Ti2VC2 (titanium vanadium carbide) in R-3m, rhombohedral / DFT (r2SCAN) / ρλ along the c-axis: 13.75 10⁻¹⁶ Ω m²
B4PAs2Sb in Pmm2, orthorhombic, (100)-plane biaxial strain: +0.5% / DFT (r2SCAN) / strain energy E_s: 0.738 meV/atom / half-trace of the in-plane stress tensor (compression negative): 1.745 GPa
gadolinium vanadate (GdVO4) in P4/nbm, tetragonal, -2% [110] uniaxial strain / optB86b-vdW+U+SOC / magnetic moment: 1.16 μB/atom
CaFeCoP2 (calcium iron cobalt phosphide) in I-4m2, tetragonal, at the lattice parameters of BaFeCoP2 / hybrid DFT (HSE06) / lowest optical phonon frequency at Γ (imaginary shown as negative): 53.30 cm^-1
gamma-gallium selenide, +2% uniaxial deformation along [1-100], cell otherwise fixed / HSE06+D3 / lowest optical phonon frequency at Γ (imaginary shown as negative): 57.54 cm^-1
NaLa2TaO6 (sodium lanthanum tantalum oxide) in P21/c, monoclinic, +1% [100] uniaxial strain / DFT (r2SCAN) (remark: without LO-TO splitting) / top zone-centre optical mode: 736 cm^-1
LiAlSn2O6 (lithium aluminum tin oxide) in R3, rhombohedral / rigid-ion Morse (force field) (remark: without LO-TO splitting) / top zone-centre optical mode: 829 cm^-1
Ac2AlInTe4 in Pm / DFT (PBEsol) (remark: doubtful) / direction-averaged optical dielectric constant: 14.99 / long-wavelength index of refraction (isotropic average): 3.871
scandium(III) selenide (Sc2Se3) in C2/c, monoclinic / DFT (PBEsol) / V/N: 23.2 Å³/atom
CdAgNaSiTe4 in I-4, tetragonal / DFT (r2SCAN) / CBM effective mass: 0.15 mₑ
Ag2CdSnS4 in I-42m / DFT (r2SCAN) / V/N: 24.6 Å³/atom
In3AlN4 in P-43m / DFT (r2SCAN) / ΔE_f: -0.43 eV atom⁻¹
D019 SnFe3 in P63/mmc, hexagonal, +0.5% [1-100] uniaxial strain / BLYP / N(E) within ~0.2 eV of E_F: 0.617 states/eV per atom / electron spin polarization in an energy window around E_F: -8.93 % / maximum site-projected spin moment: 2.386 Bohr magnetons; vs measured: unstrained SnFe3 (P63/mmc): ordered moment = 2.27 μB (single crystal, for Fe, 2 K, SQUID saturation magnetisation per Fe)
lead titanate (PbTiO3) in Imma, orthorhombic / PBEsol+U / direction-averaged optical dielectric constant: 7.396 / long-wavelength index of refraction (isotropic average): 2.720; vs measured: PbTiO3 (P4mm): electronic permittivity = 7 (300 K), refractive index = 2.668 (ceramic, at 633 nm, 300 K, ellipsometry)
chalcopyrite Ga0.5Al0.5As / GFN1-xTB (tight binding) / relative energy vs. the R3m polymorph: -6.87 meV/atom
Rb3BiSe4 in I-43m / DFT (LDA) / ΔE_f: -0.75 eV atom⁻¹